{"formula": "AlK₂NaP₂", "sg": "Ibam", "case": "conduction-band electrons", "xc": "HSE06 with spin–orbit coupling", "thermoelectric power at room temperature and a carrier density of 1e+18 cm⁻³ [μV K⁻¹]": -360, "thermoelectric power at room temperature and a carrier density of 1e+19 cm⁻³ [μV K⁻¹]": -200, "thermoelectric power at room temperature and a carrier density of 1e+20 cm⁻³ [μV K⁻¹]": -104, "thermoelectric power at room temperature and a carrier density of 1e+21 cm⁻³ [μV K⁻¹]": -36}
{"formula": "covellite CuS", "experimental value": "CuS (hexagonal covellite, P63/mmc): highest zone-centre phonon = 471 cm⁻¹ (film, Raman spectroscopy)", "xc": "DFT-r2SCAN", "remark": "has imaginary modes; without LO-TO splitting", "maximum zone-center phonon frequency (no LO-TO splitting) [cm^-1]": 451}